Computed values

r2SCAN+U predicts that K3Cu2O5 [Cmmm] has a K0 of 35 GPa.

DFT-r2SCAN gives Ni3CoWTa3B4 [Pm] a K0 of 305 GPa.

r2SCAN+U predicts that Cr2O3 [R32] has a K0 of 228 GPa. Experimentally, Cr2O3 (R-3c) has a bulk modulus of 231 GPa (powder, X-ray diffraction under hydrostatic compression).

DFT-r2SCAN gives GdIBr [R3m] a K0 of 15 GPa.